We ran EAM (force field) on Ta$_{2}$Mo (P-3m1, no. 164) and found that its volume is 17.1 Å³/atom. When BaNi$_{2}$Ge$_{2}$O$_{7}$ (I4/mmm, no. 139) is calculated with r2SCAN+rVV10 (remark: not the ground state), the formation energy is -1.82 eV/atom. When ZrSn$_{2}$Se$_{6}$ (R-3, no. 148) is calculated with r2SCAN+D3(BJ), the elastic constant C33 is 28.39 GPa, the elastic constant C44 is 7.95 GPa and the Poisson's ratio (Hill average) is 0.265. We ran r2SCAN+D3(BJ) on BiSb$_{3}$O$_{6}$ (Pc, no. 7) (remark: doubtful: it includes the strain energy of another functional's geometry) and found that its energy of mixing from Bi2O3 and Sb2O3 in the Pccn structure is -6.587 meV/atom. When SnGeSi$_{6}$ (Pm, no. 6) is calculated with r²SCAN, the density is 3.390 g/cm³, the mean distance to the nearest neighbour is 2.385 Å, the lattice constant a is 6.524 Å, the lattice constant b is 3.944 Å, the lattice constant c is 6.851 Å and the β of the conventional cell is 90.02 °. We ran r²SCAN on L12 VPt$_{3}$ (remark: without LO-TO splitting) and found that its highest zone-center phonon is 188 cm-1. When Ga$_{5}$P$_{4}$Sb (R3m, no. 160) is calculated with r²SCAN, the lattice constant a is 3.949 Å, the lattice constant c is 48.50 Å, the density is 4.519 g/cm³, the mean distance to the nearest neighbour is 2.381 Å, the shortest distance from P to its first shell of neighbours is 2.342 Å and the longest distance from P to its first shell of neighbours is 2.401 Å. When Al$_{4}$SbN$_{3}$ (P2$_{1}$, no. 4) is calculated with r²SCAN (remark: without LO-TO splitting), the highest zone-center phonon is 912 cm-1. We ran PET-OMat-S (machine-learned potential) on HgSnBiP (I2$_{1}$2$_{1}$2$_{1}$, no. 24) (remark: without LO-TO splitting) and found that its highest zone-center phonon is 276 cm-1. When MgLa$_{2}$Y (P4mm, no. 99) ((001)-plane biaxial strain: -0.8%) is calculated with LDA, the density of states within about 0.2 eV of the Fermi level is 1.211 states/eV per atom, the mean Fermi velocity is 2.872 10⁵ m/s, the energy relative to the unstrained cell is 0.444 meV/atom and the mean in-plane stress, positive in tension is -0.250 GPa. When Ga$_{2}$SSe$_{2}$ (Imm2, no. 44) (+2% (001) biaxial strain, out-of-plane dimension fixed) is calculated with LDA, the energy relative to the unstrained cell is 5.256 meV/atom and the mean in-plane stress, positive in tension is 1.883 GPa. We ran GGA-PBEsol on Ca$_{6}$SnSe$_{2}$S$_{6}$ (Fm-3m, no. 225) and found that its bulk modulus is 50 GPa. When KRbLi$_{2}$Te$_{2}$ (P4mm, no. 99) is calculated with GGA-PBEsol, the volume is 30.3 Å³/atom. When BaCu2GeSe4 (I222) (+0.75% biaxial strain in the (001) plane) is calculated with r²SCAN, the theoretical smallest direct gap is 0.456 eV. As measured, unstrained BaCu2GeSe4 (P3121) has an optical gap of 1.91 eV (at an unstated temperature). We ran PET-MAD-S 1.6 (machine-learned potential) on Zn$_{2}$GaAl$_{3}$O$_{8}$ (R-3m, no. 166) and found that its volume is 9.6 Å³/atom. When LaY2F3At6 (Cm) is calculated with HSE06+D3(BJ), the formation energy is -2.59 eV/atom.